Computed values

With r2SCAN meta-GGA, we obtain for Lu₂ScTl₃ (Cmmm, No. 65) a density of 11.42 g/cm³, a cohesive energy of 3.48 eV/atom and a states at Fermi level of 0.478 per eV per atom. Calculations on K3MgH5 (I4/mcm) with DD-RSH-CAM yield a calculated excess of the least direct gap over the band gap by DD-RSH-CAM of 0.05 eV. Calculations on ilmenite-type CdTiO₃ with HSE06 hybrid DFT yield a formation energy of -2.39 eV/atom. Experiment gives it a formation enthalpy of -1231 kJ/mol (298 K, Barin's thermochemical tables). Calculations on CsYbBr₃ (Pm-3m, No. 221) with HSE06 hybrid DFT yield a calculated band gap of 2.96 eV. Calculations on Cs₂At₅Cl (P2₁/m, No. 11) with HSE06 hybrid DFT yield a calculated band gap of 2.20 eV. With r2SCAN meta-GGA, we obtain for K₄CrMoO₈ (P2₁/m, No. 11) a volume of 17.5 Å³/atom. With DFT (PBE), we obtain for V₁₁Pt₅ (P-4m2, No. 115) a volume of 14.1 Å³/atom. With r2SCAN meta-GGA, we obtain for CeSc₄GaAl₄ (R-3m, No. 166) a density of 4.06 g/cm³, an energy above competing phases of 77 meV/atom, a cohesive energy of 4.17 eV/atom and a states at Fermi level of 0.41 per eV per atom.